Computed values

| compound | symmetry | case | method | cell parameter a [Å] | b lattice parameter [Å] | c [Å] | ρ [g/cm^3] | nearest-neighbor distance averaged over all atoms [Å] | min. S–1NN distance [Å] | observed |
|---|---|---|---|---|---|---|---|---|---|---|
| NiPS3 | C2/m | -1% uniaxial strain along [100] | PBE+D3(BJ) | 5.691 | 9.987 | 6.445 | 3.519 | 2.108 | 2.036 | NiPS3 (monoclinic layered, C2/m): a = 5.815, b = 10.087, c = 6.627 Å (powder XRD, on the paper's own axes) |